Crystal  Symmetry  System  Functional  Calculated band gap [eV]  lab value
SrAl$_{2}$SnO$_{6}$  I$\bar{4}$2m, No. 121  -  HSEsol  2.38  -
2H delafossite silver aluminium oxide  -  +1.5% biaxial strain parallel to (0001), zero out-of-plane strain  PBE+D3(BJ)  1.45  unstrained AgAlO2 (Pna21): band gap 2.8 eV (powder)
rutile SnO2  P42/mnm  -  revPBE  0.69  band gap 3.6 eV (300 K, optical)
alpha-Al2O3  R-3c  -  HSE06  7.69  band gap 8.75 eV (α, corundum)